DFT (LDA) run on hcp Y (P63/mmc), +1.5% uniaxial strain along [11-20] (remark: without LO-TO splitting) finished: top optical phonon = 155 cm⁻¹
DFT-PBE run on monoclinic Ge₄NiPd₃ (Pm) finished: energy of formation = -0.37 eV per atom
DFT (LDA) run on hexagonal O₄SiTi (P6̄m2) finished: volume = 20.1 Å³ per atom
DFT-PBEsol run on monoclinic Hg₂MgSe₄Zn (C2) finished: energy of formation = -0.55 eV per atom
DFT-PBEsol run on tetragonal Al₂O₆ScY (P4/mmm) finished: volume = 9.7 Å³ per atom
PBE+U run on orthorhombic F₄MgNi (Cmmm) finished: mean electron mass = 2.42 electron masses
DFT-PBE run on pyrite-type OsS2 (Pa-3) (remark: doubtful) finished: density of states within about 0.4 eV of the Fermi level = 0.056 states/eV per atom
DFT-r2SCAN run on WNbC2 (Pmm2), on the lattice of WVC2 finished: density of states within about 0.2 eV of the Fermi level = 0.507 states/eV per atom, mean Fermi velocity = 4.383 10⁵ m/s
RPBE run on tetragonal Al₂NiRu (P4/mmm), -0.8% uniaxial strain along [001] (remark: without LO-TO splitting) finished: top optical phonon = 376 cm⁻¹
DFT (LDA) run on trigonal C₃NbSi₂ (P3m1), -1.2% biaxial strain in the (11-20) plane finished: density of states within about 0.4 eV of the Fermi level = 0.299 states/eV per atom, energy relative to the unstrained cell = 4.816 meV/atom, mean in-plane stress, positive in tension = -5.667 GPa
PBE+D3(BJ) run on montroydite (HgO) (Pnma), +0.75% shear strain between [001] and [100] (remark: without LO-TO splitting) finished: top optical phonon = 558 cm⁻¹
DFT-PBEsol run on monoclinic AlSb (Cm), started as Cm finished: density of states within about 0.2 eV of the Fermi level = 0.468 states/eV per atom
DFT-PBEsol run on rhombohedral CHf₂N (R3̄m), -1% biaxial strain in the (0001) plane finished: lattice constant a = 3.186 Å, lattice constant c = 15.87 Å, density = 13.68 g/cm³, mean distance to the nearest neighbour = 2.260 Å, shortest distance from N to its first shell of neighbours = 2.276 Å, longest distance from N to its first shell of neighbours = 2.276 Å
Stillinger-Weber (force field) run on CdTe, -1% uniaxial strain along [001] finished: volume = 34.3 Å³ per atom [expt.: unstrained CdTe (F-43m): volume 34.01 Å³/atom (diffraction)]
DFT (LDA) run on cubic BaSnO3 (Pm-3m), +1% uniaxial strain along [001] (remark: doubtful) finished: hole mass (harmonic mean over directions) = 0.994 m_e
DFT (LDA) run on orthorhombic CuMnNi₂ (Cmmm), +1% uniaxial strain along [100], other dimensions held finished: mean distance to the nearest neighbour = 2.451 Å, shortest distance from Mn to its first shell of neighbours = 2.451 Å, longest distance from Mn to its first shell of neighbours = 2.514 Å
PET-OMat-S (machine-learned potential) run on trigonal ClCu₂N (P3m1) finished: shear modulus (Hill average) = 21.00 GPa, Young's modulus (Hill average) = 56.38 GPa, elastic constant C11 = 123.0 GPa, elastic constant C12 = 73.49 GPa, elastic constant C13 = 24.03 GPa, elastic constant C33 = 79.72 GPa
revTPSS run on monoclinic Mo₄SSe₃Te₄ (Pm) (remark: doubtful: it includes the strain energy of another functional's geometry) finished: energy of formation = -0.49 eV per atom
GFN1-xTB (tight binding) run on trigonal ordered MoS₀.₅Se₁.₅ (P3m1), +1% biaxial strain in the (0001) plane (remark: doubtful: it relaxed to a cell whose proportions differ from the given one's by over 8%) finished: theoretical band gap = 0.68 eV
DFT (LDA) run on tetragonal Ge₂Ni₁₁Te₄ (P4mm), at 4 GPa finished: density of states within about 0.4 eV of the Fermi level = 0.686 states/eV per atom
DFT-PBE run on Zr2HfSiO8 (Cmmm) finished: theoretical band gap = 2.50 eV
PBE+D3(BJ) run on HfTiCl8 (P2) finished: volume = 26.4 Å³ per atom
DFT-PBEsol run on orthorhombic ordered Sn₀.₅Ge₀.₅ (Imm2), +2.4% uniaxial strain along [010] finished: density of states within about 0.2 eV of the Fermi level = 0.100 states/eV per atom, energy relative to the unstrained cell = 3.567 meV/atom, uniaxial stress, positive in tension = 1.684 GPa
DFT-PBE run on CaMnF4 (I4/mcm), +2.4% biaxial strain in the (001) plane, other dimensions held finished: largest spin moment on one atom = 4.144 μB, energy relative to the unstrained cell = 6.862 meV/atom, mean in-plane stress, positive in tension = 3.245 GPa